Compound; Space group; Case; Functional; Remark; Result; experimental value
Sr2CN2ClBr; Cm; -; DFT-PBEsol; -; heat of formation -1.58 eV/atom; -
TiBr2I; Cmcm; -; DFT (LDA); doubtful: it includes the strain energy of another functional's geometry; heat of formation -1.70 eV/atom; -
In2TiF6; C2/m; -; DFT-PBEsol; -; mean atomic volume 17.4 A^3/atom; -
ZrRhAs; Pnma; (010) surface, 5.9 Å film; MS-B86bl; -; WF 4.00 eV; -
Pb7S5Se2; P-1; -; DFT-PBEsol; doubtful: it relaxed to a cell whose proportions differ from the given one's by over 8%; "GH 31.77 GPa; Hill-averaged Young's modulus 80.58 GPa; ν_VRH 0.268; longitudinal sound velocity vl (polycrystalline) 3.557 km s⁻¹; transverse elastic wave velocity in the polycrystal 2.002 km s⁻¹"; -
CdSnO3; Pnma; (100) surface, 8.4 Å film; HSEsol; -; calculated VBM–CBM gap 2.33 eV; bulk CdSnO3 (Pnma): band gap 3.0 eV (powder)
UWC2(100) slab; Pnma; 11.2 Å film; PBEsol+SOC; doubtful: it includes the strain energy of another functional's geometry; surface energy γ 3.74 J/m^2; -
Fr2CuF6; Fm-3m; Ag substituting for Cu, 1 in 4; r2SCAN+rVV10; doubtful: the cells may differ in a second way, such as a distortion that only some of them made, so their differences needn't come from the stated change; "density of states N(E) averaged over approximately EF ± 0.4 eV 0.289 states/eV per atom; spin polarization P close to the Fermi level 81.77 %"; -
NbSn3S8; C2/m; -; rVV10; without LO-TO splitting; highest-frequency Γ mode without LO–TO splitting 311 cm-1; -
PbSiGe3O9; P-6c2; -; MACE-MPA-0 (machine-learned potential); -; mean atomic volume 13.7 A^3/atom; -
ZnCdW2Se8; P2; -; DFT (LDA); -; density of states N(E) averaged over approximately EF ± 0.4 eV 0.435 states/eV per atom; -
NaCl-type plutonium monotelluride; -; point defect Lu_Pu, 1 in 16; DFT-PBEsol; -; "density of states N(E) averaged over approximately EF ± 0.4 eV 3.233 states/eV per atom; spin polarization P close to the Fermi level 92.03 %; net spin magnetisation per cell 87.67 Bohr magnetons; highest spin moment of any atom 5.259 Bohr magnetons"; -
Cs2CdAsH; P21/m; (010) surface, 4.5 Å film; DFT-HSE06; -; calculated VBM–CBM gap 1.79 eV; -
MgTaRh2; I4/mmm; -; DFT-r2SCAN; -; "lattice constant a 4.251 angstrom; c lattice constant 6.732 angstrom"; -
ZrFe4Ge2; P42/mnm; -; rMS-RPBEl; doubtful: it includes the strain energy of another functional's geometry; heat of formation -0.29 eV/atom; -
La2LuScO6(11-20) slab; P3m1; 3.7 Å film; DFT-r2SCAN; -; surface energy γ 0.74 J/m^2; -
Zn2GeSiAs4; I-4; -; DFT-r2SCAN; -; "elastic stiffness coefficient c44 60.65 GPa; ν_VRH 0.240; longitudinal sound velocity vl (polycrystalline) 5.213 km s⁻¹; transverse elastic wave velocity in the polycrystal 3.050 km s⁻¹; Debye temperature derived from elastic moduli 359.6 K"; -
Ni8Cu; I4/mmm; point defect Cu_Ni^{0} (next to 1 Cu and 11 Ni), 27-atom cell; DFT-PBEsol; -; "density of states N(E) averaged over approximately EF ± 0.4 eV 1.503 states/eV per atom; spin polarization P close to the Fermi level -57.26 %; net spin magnetisation per cell 12.55 Bohr magnetons; highest spin moment of any atom 0.591 Bohr magnetons"; -
IrRh7; Fm-3m; point defect Va_Ir^{0}, 32-atom cell; DFT-r2SCAN; -; "average outward displacement of the defect's nearest neighbors -0.008 angstrom; greatest distance moved by any host atom 0.008 angstrom"; -
Fe2Co2PtNi; P3m1; point defect Co_Pt^{0}, 36-atom cell; DFT-r2SCAN; -; "average outward displacement of the defect's nearest neighbors -0.048 angstrom; greatest distance moved by any host atom 0.164 angstrom"; -
SnGe5Si8; Imm2; point defect As_Ge (site 3 of 5), 1 in 10; DFT-HSE06; doubtful: it includes the strain energy of another functional's geometry; ΔE_sub 0.66 eV; -
Zn2InAl3O8; R-3m; point defect Va_O^{0} (next to 3 Al and 1 Zn), 28-atom cell; DFT-HSE06; -; "calculated largest spacing between adjacent energy levels near the Fermi level 2.295 eV; calculated energy gap between occupied and unoccupied states 2.295 eV"; -
Sr4Ca3Zn2(010) slab; C2/m; 4.2 Å film; DFT-HSE06; doubtful: it includes the strain energy of another functional's geometry; surface energy γ 0.44 J/m^2; -
GaAl3P3Sb; P3m1; neutral Al vacancy (next to 4 P), 32-atom cell, from the pure elements; DFT-PBEsol; doubtful; E_f 3.81 eV; -